First-principles data

formula, space group, case, functional, remark, result, measured
cobalt monophosphide, P63/mmc, -, PBEsol, -, volume 11.6 Å³/atom, CoP (Pnma): volume = 11.66 Å³/atom (diffraction)
PbMgCu4, P-6m2, under 10 GPa pressure, MACE-MPA-0 (machine-learned potential), -, volume 14.3 Å³/atom, -
tetragonal potassium hexachlorostannate(IV), -, -, PBE, -, volume 29.9 Å³/atom, volume = 27.61 Å³/atom (diffraction)
Al3B5N8, P3m1, -, PBE+D3(BJ), -, formation energy -0.53 eV/atom, -
InGaAsBi, Pmm2, -, r2SCAN+rVV10, doubtful, density of states within about 0.2 eV of the Fermi level 0.056 states/eV per atom, -
1H-CaAlSi, P-6m2, -, PBE, without LO-TO splitting, highest zone-center phonon 446 cm-1, -
SiO2, I4/mmm, at 3 GPa, PBE+D3, -, electron effective mass 1.12 m_e, "SiO2 (amorphous): electron mass = 0.5 m_e (film, tunnelling effective mass, thermally grown thin oxide, Fowler-Nordheim tunnelling)"
CuCl2, P-3m1, -, PBE+D3(BJ), -, density 3.778 g/cm³; mean distance to the nearest neighbour 2.421 Å; lattice constant a 3.497 Å; lattice constant c 5.581 Å; shortest distance from Cu to another atom 2.421 Å, CuCl2 (C2/m): density = 3386 kg/m³ (298 K)
Pt2CoRh, C2/m, -, r²SCAN, -, magnetic moment 0.95 μB/atom, -
FeCoNi, I4mm, -, EAM (force field), without LO-TO splitting, highest zone-center phonon 263 cm-1, -
AlAuK2I6, P4/mmm, -, revTPSS, -, calculated band gap 0.00 eV, -
Cs2TiCl6, Fm-3m, at 3 GPa, PBE, -, calculated smallest direct gap 2.216 eV, -
NaCl-type strontia, -, -, PET-MAD-S 1.6+D3(BJ) (machine-learned potential), -, bulk modulus 93 GPa, "bulk modulus = 91 GPa (NaCl type, mean cation polyhedral modulus, equals crystal's by symmetry)"
pyrite-type rhodium ditelluride, -, -, PBEsol, -, density of states within about 0.4 eV of the Fermi level 0.618 states/eV per atom, -
Co7AgO8, R-3m, +1.5% [0001] uniaxial strain, PBE, -, magnetic moment 0.03 μB/atom, -
NiCoCaSb2, I-4m2, -, PBE, -, magnetic moment 0.16 μB/atom, -